Computed values

PET-OMat-S (machine-learned potential) predicts that AlB2 (P6/mmm) has a cell volume per atom of 9 Å^3/atom.

DFT-PBEsol predicts that PtAs2 (Pa-3, No. 205) has a cell volume per atom of 18 Å^3/atom. Experimentally, PtAs2 (Pa-3) has a volume of 17.70 Å³/atom (diffraction).

DFT-PBE gives C54 TiSi2 (Fddd, No. 70) a cell volume per atom of 14 Å^3/atom. As measured, it has a volume of 14.14 Å³/atom (diffraction).

MACE-MPA-0 (machine-learned potential) gives Ga2Co3Mn3 (R-3m, No. 166) a cell volume per atom of 12 Å^3/atom.

DFT-PBEsol gives Sr2TiSnO6 (Pmm2) a cell volume per atom of 13 Å^3/atom.

vdW-DF2 gives PtCu (P4/mmm, No. 123) (1.5 GPa) a cell volume per atom of 15 Å^3/atom.

PET-OMat-S (machine-learned potential) gives CuAu-I ordered InGaAs2 (P-4m2) a cell volume per atom of 27 Å^3/atom.

MACE-MPA-0 (machine-learned potential) gives SrPbZr2O6 (Pmm2) a cell volume per atom of 15 Å^3/atom.

DFT-PBEsol gives ZrGeO4 (P-4m2, No. 115) a cell volume per atom of 11 Å^3/atom. As measured, ZrGeO4 (I41/a) has a volume of 10.41 Å³/atom (diffraction).

DFT-PBEsol gives BiFeSrBaO6 (F-43m, No. 216) (remark: not the ground state) a cell volume per atom of 14 Å^3/atom.

DFT-PBE predicts that BiNaF2Br2 (P4mm, No. 99) has a cell volume per atom of 20 Å^3/atom.

EAM (force field) gives L11 PtCo a cell volume per atom of 13 Å^3/atom. As measured, PtCo (P4/mmm) has a volume of 13.34 Å³/atom (diffraction).

PBE+U gives K2Mn4O9 (P42/m) a cell volume per atom of 16 Å^3/atom.

DFT-PBE gives WSnO5 (Pm, No. 6) (8 GPa) a cell volume per atom of 13 Å^3/atom.

PET-OMat-S (machine-learned potential) predicts that B20 CoSi (P213) has a cell volume per atom of 11 Å^3/atom.

MACE-MPA-0 (machine-learned potential) gives Ga4N2PAs (P3m1, No. 156) (uniaxially strained by +0.75% along [0001]) a cell volume per atom of 17 Å^3/atom.